LiPTeO6 [No. 74] was studied in r²SCAN+D3(BJ)-ATM, where its electron effective mass equals 0.52 m_0.
Within DFT (PBEsol), NaAgCl2 [No. 38] is found to have an electron effective mass of 0.30 m_0.
LiMgPdSn [F-43m] was studied in DFT (PBEsol), where its D_calc equals 6.413 g/cm^3, its average nearest-neighbor distance equals 2.783 Å, its cell parameter a equals 6.428 Å and its ⟨d⟩ from the Pd site to its 8 NNs equals 2.783 Å. In the lab, it shows a = 6.412 Å (powder X-ray diffraction).
Within PBE+D3(BJ), K3ClBr2 [No. 187] (P-6m2 ordering, 19% unlike pairs) (remark: doubtful: it includes the strain energy of another functional's geometry) is found to have a ΔE relative to the P-6m2 ordered structure (38% unlike pairs) of 1.563 meV per atom.